DFT results

Calculations on Mg2As2O5 [P-1] with r²SCAN with spin–orbit coupling yield a r2SCAN gap with the coupling of 3.43 eV. With r²SCAN with spin–orbit coupling, we obtain for Zn3CdTe4 [No. 215] a r2SCAN gap with the coupling of 1.34 eV. Calculations on Bi2CaS4 [No. 166] with r²SCAN with spin–orbit coupling yield a r2SCAN gap with the coupling of 0.86 eV. Calculations on HgLiCsS2 [No. 67] with r²SCAN with spin–orbit coupling yield a r2SCAN gap with the coupling of 2.72 eV. With r²SCAN with spin–orbit coupling, we obtain for Lu3TaO7 [Cmcm] a r2SCAN gap with the coupling of 3.71 eV. Calculations on TaAlBaO5 [No. 15] with r²SCAN with spin–orbit coupling yield a r2SCAN gap with the coupling of 4.12 eV. With r²SCAN with spin–orbit coupling, we obtain for C8H14ClGaN6S2 [No. 2] a r2SCAN gap with the coupling of 1.62 eV. Calculations on Ti2ZrSr3O9 [No. 164] with r²SCAN with spin–orbit coupling yield a r2SCAN gap with the coupling of 2.63 eV. Calculations on HgAg2GeTe2Se2 [No. 5] with r²SCAN with spin–orbit coupling yield a r2SCAN gap with the coupling of 0.14 eV. With r²SCAN with spin–orbit coupling, we obtain for CsSiTe3 [No. 9] a r2SCAN gap with the coupling of 1.30 eV. With r²SCAN with spin–orbit coupling, we obtain for Ca3Na2Si6O16 [No. 2] a r2SCAN gap with the coupling of 4.97 eV. Calculations on KLiBaF4 [Cmcm] with r²SCAN with spin–orbit coupling yield a r2SCAN gap with the coupling of 7.56 eV. With r²SCAN with spin–orbit coupling, we obtain for ScPbLiO4 [No. 74] a r2SCAN gap with the coupling of 1.75 eV. With r²SCAN with spin–orbit coupling, we obtain for BiSn2Rb2As [No. 156] a r2SCAN gap with the coupling of 0.00 eV. With r²SCAN with spin–orbit coupling, we obtain for BiAgSr3O6 [No. 167] a r2SCAN gap with the coupling of 1.53 eV. With r²SCAN with spin–orbit coupling, we obtain for AgLuP2S6 [No. 163] a r2SCAN gap with the coupling of 2.55 eV. With r²SCAN with spin–orbit coupling, we obtain for zirconolite-2M (Ti2ZrCaO7) a r2SCAN gap with the coupling of 3.40 eV. With r²SCAN with spin–orbit coupling, we obtain for IrSnGaS2 [No. 8] a r2SCAN gap with the coupling of 0.93 eV. With r²SCAN with spin–orbit coupling, we obtain for CoMgCsH6 [No. 149] a r2SCAN gap with the coupling of 2.54 eV. With r²SCAN with spin–orbit coupling, we obtain for Mg3As2O8 [No. 14] a r2SCAN gap with the coupling of 4.75 eV. With r²SCAN with spin–orbit coupling, we obtain for PtK2Cl4F2 [No. 139] a r2SCAN gap with the coupling of 1.98 eV. Calculations on Cu2CeK2S4 [No. 12] with r²SCAN with spin–orbit coupling yield a r2SCAN gap with the coupling of 0.22 eV. With r²SCAN with spin–orbit coupling, we obtain for NH4SbF6 [No. 15] a r2SCAN gap with the coupling of 6.17 eV. Calculations on BiScS2 [P1] with r²SCAN with spin–orbit coupling yield a r2SCAN gap with the coupling of 0.00 eV. With r²SCAN with spin–orbit coupling, we obtain for BiPbFrCl6 [No. 149] a r2SCAN gap with the coupling of 3.05 eV. Calculations on AgSeH [Aem2] with r²SCAN with spin–orbit coupling yield a r2SCAN gap with the coupling of 1.28 eV. With r²SCAN with spin–orbit coupling, we obtain for C13H18N2OS [No. 9] a r2SCAN gap with the coupling of 3.40 eV. Calculations on CdCa2As2 [No. 36] with r²SCAN with spin–orbit coupling yield a r2SCAN gap with the coupling of 1.34 eV. Experiment gives it a band gap of 1.0 eV (UV/vis absorption). With r²SCAN with spin–orbit coupling, we obtain for KCs3Br4 [No. 65] a r2SCAN gap with the coupling of 4.75 eV. With r²SCAN with spin–orbit coupling, we obtain for GeO2 [No. 155] a r2SCAN gap with the coupling of 4.17 eV. In the lab, GeO2 (rutile, P42/mnm) shows a band gap of 4.68 eV (10 K, optical absorption). Calculations on InGaSeS [P3m1] with r²SCAN with spin–orbit coupling yield a r2SCAN gap with the coupling of 0.96 eV. Calculations on C13H18N2O3Sn [No. 2] with r²SCAN with spin–orbit coupling yield a r2SCAN gap with the coupling of 2.31 eV.